Simulation summary

With CHGNet 0.3.0 (machine-learned potential), we obtain for VFe5S8 (Pm) ((001) biaxial strain, ε_∥ = -2.4%, ε_⊥ = 0) a strain-induced change in total energy of 6.217 meV atom⁻¹ and a ⟨σ_∥⟩ (tension positive) of -2.508 GPa. With PET-OMat-S (machine-learned potential), we obtain for CaFeSb2 (P4/nmm) an atomic volume of 23.7 A^3/atom. With HSE06, we obtain for GaB4P5 (R3m) (remark: doubtful: it includes the strain energy of another functional's geometry) a ΔH_f of -0.31 eV atom⁻¹. With PBEsol, we obtain for MgCd3Po4 (P-43m) a Hill shear modulus of 10.15 GPa, a polycrystalline Young's modulus (Hill) of 27.73 GPa, an elastic stiffness coefficient c11 of 42.71 GPa, an elastic stiffness coefficient c12 of 30.27 GPa, an elastic stiffness coefficient c44 of 14.10 GPa and a ν_H of 0.366. With r2SCAN, we obtain for Ti2CrCN2 (Fmm2) (at 12 gigapascals) a total magnetic moment per atom of 0.00 μB/atom. With r2SCAN-L, we obtain for PbGeP2 (I-42d) a calculated band-gap energy of 0.20 eV. With r2SCAN+SOC, we obtain for KLuTe2 (P6_3/mmc) an average electron effective mass of 0.47 m₀. Calculations on gamma-iron disilicide ((111) plane strained biaxially by +1%) with MACE-MPA-0 (machine-learned potential) yield a strain-induced change in total energy of 1.676 meV atom⁻¹ and a ⟨σ_∥⟩ (tension positive) of 2.070 GPa. With vdW-DF-cx, we obtain for SrZn2O3 (Immm) (remark: without LO-TO splitting) a highest optical phonon frequency at Γ of 582 cm^-1. With PBEsol, we obtain for CrNbCN (P4/mmm) a length of lattice vector a of 3.075 Å, a cell length c of 4.190 Å, a ρ_calc of 7.162 g/cm3, an average nearest-neighbor distance ⟨d_NN⟩ of 2.095 Å, a shortest C–X distance (X in the first shell) of 2.095 Å and a first-shell C bond distance (max.) of 2.175 Å. With LDA, we obtain for Zr2WAu (P4/mmm) an electronic DOS in a window of about ±0.2 eV centered on the Fermi energy of 0.790 states/eV per atom and an avg. Fermi velocity v_F of 4.154 10⁵ m/s. With r2SCAN-L, we obtain for SiPtGe (Pnma) (with the lattice vectors of SiCoGe) an electronic DOS in a window of about ±0.4 eV centered on the Fermi energy of 0.211 states/eV per atom. With GLLB-SC, we obtain for C4Cl3CoO4Si (R3) (at 1.5 gigapascals) a calculated E_g^dir of 5.953 eV. Calculations on HfZr3S6Se2 (R-3m) with MACE-MPA-0+D3(BJ) (machine-learned potential) yield a K_0 of 49 GPa. With HSE12s, we obtain for Cu3Au-type Pt3Sn (uniaxial ε_[111] = +2%, ε_⊥ = 0) a calculated band-gap energy of 0.00 eV. With r2SCAN, we obtain for Ta4V5 (I4/mmm) an electronic DOS in a window of about ±0.2 eV centered on the Fermi energy of 1.510 states/eV per atom, a Hill shear modulus of 41.28 GPa, a polycrystalline Young's modulus (Hill) of 115.7 GPa, an elastic stiffness coefficient c11 of 269.8 GPa, an elastic stiffness coefficient c12 of 157.6 GPa and an elastic stiffness coefficient c13 of 155.0 GPa. Calculations on Sc3MoCo4 (P4/mmm) with SevenNet-0 (machine-learned potential) yield a K_0 of 140 GPa. Calculations on W2MoSe2Te4 (P3m1) with HSE06 yield a calculated band-gap energy of 0.63 eV. Calculations on AgCuHgZrS4 (I-4) with r2SCAN yield an atomic volume of 22.9 A^3/atom. Calculations on NaCrSe2 (P-3m1) with WC yield a total magnetic moment per atom of 0.75 μB/atom. In the lab, NaCrSe2 (R-3m) shows a saturation moment per atom of 0.75 μB (single crystal, in a saturating field, 2 K, SQUID magnetometry). Calculations on Mn7Ni (Pmmm) with MACE-MPA-0 (machine-learned potential) yield a Hill shear modulus of 63.92 GPa, a polycrystalline Young's modulus (Hill) of 161.1 GPa, a ν_H of 0.260, a polycrystalline P-wave velocity of 4.931 km s⁻¹, a transverse sound velocity v_t of the polycrystalline aggregate of 2.809 km s⁻¹ and a Debye temperature Θ_D from the average sound velocity of 413.5 K. Calculations on Mg2HgZn2Se5 (I-4m2) with PBEsol yield a directional harmonic mean hole mass ⟨1/m_h*⟩⁻¹ of 0.296 m₀. With PET-OMat-S (machine-learned potential), we obtain for Ti6RuTeSe (P-62m) a K_0 of 122 GPa. Calculations on Ta2VSnSe8 (P3m1) (ε_[11-20] = -3%, uniaxial) with PBEsol+DMFT yield a calculated band-gap energy of 0.00 eV. With HSE06, we obtain for SrCaMg4Al4N8 (P1) (+1.5% biaxial strain in the (001) plane) a calculated E_g^dir of 3.580 eV, a strain-induced change in total energy of 4.503 meV atom⁻¹ and a ⟨σ_∥⟩ (tension positive) of 4.032 GPa. With HSE06, we obtain for MgBe3Se4 (P-43m) a ΔH_f of -0.99 eV atom⁻¹. With HSE12, we obtain for PbMgZn2Te4 (P3m1) an energy at which optical absorption first reaches 10 per micrometre of 2.380 eV, a reflectance (589 nm) of 26.59 %, a real refractive index (589 nm) of 3.129, an Im(ñ) at 589 nm of 0.007, a real refractive index (193 nm) of 1.754 and an Im(ñ) at 193 nm of 2.103. Calculations on HfRu4Zn2Ge (P4/mmm) with MACE-MPA-0 (machine-learned potential) yield an elastic stiffness coefficient c44 of 88.83 GPa, a ν_H of 0.306, a polycrystalline P-wave velocity of 5.198 km s⁻¹, a transverse sound velocity v_t of the polycrystalline aggregate of 2.746 km s⁻¹ and a Debye temperature Θ_D from the average sound velocity of 373.1 K. Calculations on PdTa2O6 (Cmmm) with SevenNet-0 (machine-learned potential) yield a ΔH_f of -2.18 eV atom⁻¹. Calculations on cubic potassium niobate (at 12 gigapascals) with PBEsol yield an atomic volume of 12.0 A^3/atom. In the lab, KNbO3 (P4mm) at ambient pressure shows a volume of 12.98 Å³/atom (diffraction). Calculations on Fe6AlGaB (P-6) (without spin polarization) with MS-PBEl yield an electronic DOS in a window of about ±0.2 eV centered on the Fermi energy of 1.468 states/eV per atom and an energy relative to the ferromagnetically initialized state of 552.1 meV per Fe atom. Calculations on TiIrCu4 (F-43m) ((001) plane strained biaxially by -1.2%) with HISS yield an atomic volume of 12.3 A^3/atom.